{"compound": "EuCuSF", "space_group": "P4/nmm", "method": "DFT-r2SCAN", "volume per atom [Å3/atom]": 16, "observed": "volume 16.85 Å³/atom (diffraction)"}
{"compound": "LaLuO3", "space_group": "Pnma", "method": "DFT-PBEsol", "volume per atom [Å3/atom]": 14}
{"compound": "ZrAgAl intermetallic", "space_group": "Imma", "method": "EAM (force field)", "volume per atom [Å3/atom]": 19}
{"compound": "Bi2SbS4", "space_group": "Imma", "method": "DFT-PBEsol", "volume per atom [Å3/atom]": 26}
{"compound": "ordered InAs₀.₂₅Sb₀.₇₅", "space_group": "Pc", "method": "PET-OMat-S (machine-learned potential)", "volume per atom [Å3/atom]": 35}
{"compound": "C₂Cl₃N", "space_group": "P2₁/c", "system": "pressure: 1.5 GPa", "method": "r²SCAN+D3(BJ)+SOC", "volume per atom [Å3/atom]": 18}
{"compound": "Hg₂Cd₃S₄Te", "space_group": "R3m", "system": "(10-10) biaxial strain, ε = +2.25%", "method": "DFT-PBEsol", "volume per atom [Å3/atom]": 27}
{"compound": "TaNi intermetallic", "space_group": "Pm-3m", "method": "MS2", "volume per atom [Å3/atom]": 14}
{"compound": "MnCu2", "space_group": "Cmcm", "method": "DFT-r2SCAN", "volume per atom [Å3/atom]": 13}
{"compound": "MoFe4Au", "space_group": "F-43m", "system": "-1% biaxial strain in the (001) plane", "method": "DFT-PBEsol", "remark": "doubtful", "volume per atom [Å3/atom]": 12}
{"compound": "CF-type monocalcium aluminate", "system": "pressure: 12 GPa", "method": "CHGNet 0.3.0 (machine-learned potential)", "volume per atom [Å3/atom]": 9, "observed": "CaAl2O4 (P21/c) at ambient pressure: volume 12.76 Å³/atom (diffraction)"}
{"compound": "FeCo3Pd", "space_group": "P21/m", "method": "EAM (force field)", "volume per atom [Å3/atom]": 12}
{"compound": "CaCuZnGe₂ (calcium copper zinc germanide)", "space_group": "I-4m2", "method": "PET-OMat-S (machine-learned potential)", "volume per atom [Å3/atom]": 19}
{"compound": "SrB₂PbS₆", "space_group": "R-3", "method": "BEEF-vdW", "volume per atom [Å3/atom]": 25}
{"compound": "CaFe2Si2", "space_group": "I4/mmm", "system": "-3% uniaxial strain along [001]", "method": "DFT-PBEsol", "volume per atom [Å3/atom]": 15}
{"compound": "C₂F₃N", "space_group": "Cmc2₁", "system": "pressure: 3 GPa", "method": "rVV10", "volume per atom [Å3/atom]": 12}
{"compound": "C2H4N2O2", "space_group": "P21/c", "method": "r²SCAN+D3(BJ)", "volume per atom [Å3/atom]": 9, "observed": "volume 9.30 Å³/atom (diffraction)"}
{"compound": "PtNiCu₃Al₅ intermetallic", "space_group": "Cm", "method": "PET-OMat-S (machine-learned potential)", "volume per atom [Å3/atom]": 14}
{"compound": "ordered In₀.₅Al₀.₅S", "space_group": "I4/mcm", "method": "r²SCAN+rVV10", "volume per atom [Å3/atom]": 22}
{"compound": "Ti3Co3Cu4", "space_group": "P3m1", "method": "PET-OMat-S (machine-learned potential)", "volume per atom [Å3/atom]": 13}
{"compound": "Hf₅Ge₃ (hafnium germanide)", "space_group": "P6₃/mcm", "system": "(0001) biaxial strain, ε = -1%", "method": "DFT-PBEsol", "volume per atom [Å3/atom]": 18}
{"compound": "In₂BSbAs₂", "space_group": "Imm2", "system": "+1% [100] uniaxial strain", "method": "PET-MAD-S 1.6 (machine-learned potential)", "volume per atom [Å3/atom]": 25}
{"compound": "ZrFe5B2", "space_group": "Immm", "system": "spins ferromagnetic", "method": "DFT-PBEsol", "volume per atom [Å3/atom]": 11}
{"compound": "Cd₃HgSeTe₃", "space_group": "P3m1", "method": "r²SCAN0", "volume per atom [Å3/atom]": 33}
{"compound": "RuAsSe", "space_group": "P2₁", "system": "(001) biaxial strain, ε = +2%", "method": "DFT-PBEsol", "volume per atom [Å3/atom]": 18}
{"compound": "C₁₇H₁₅NO₄", "space_group": "P1", "method": "HSE06+D3", "volume per atom [Å3/atom]": 9, "observed": "volume 10.02 Å³/atom (293 K, diffraction)"}
{"compound": "InAlPAs", "space_group": "P3m1", "method": "DFT-HSE06", "volume per atom [Å3/atom]": 24}
{"compound": "rock salt lutetium bismuthide", "method": "DFT-PBEsol", "volume per atom [Å3/atom]": 29}
{"compound": "Cr₆N (chromium nitride)", "space_group": "P-31m", "method": "DFT-PBEsol", "volume per atom [Å3/atom]": 11}
{"compound": "Cs₂PdNiH₆ (cesium palladium nickel hydride)", "space_group": "P-3m1", "method": "DFT-PBEsol", "volume per atom [Å3/atom]": 16}
{"compound": "Y₃PdNiCuSi₃", "space_group": "P-6", "method": "DFT-r2SCAN", "volume per atom [Å3/atom]": 18}
{"compound": "InGa₃BAs₅", "space_group": "R3m", "method": "DFT-PBEsol", "volume per atom [Å3/atom]": 22}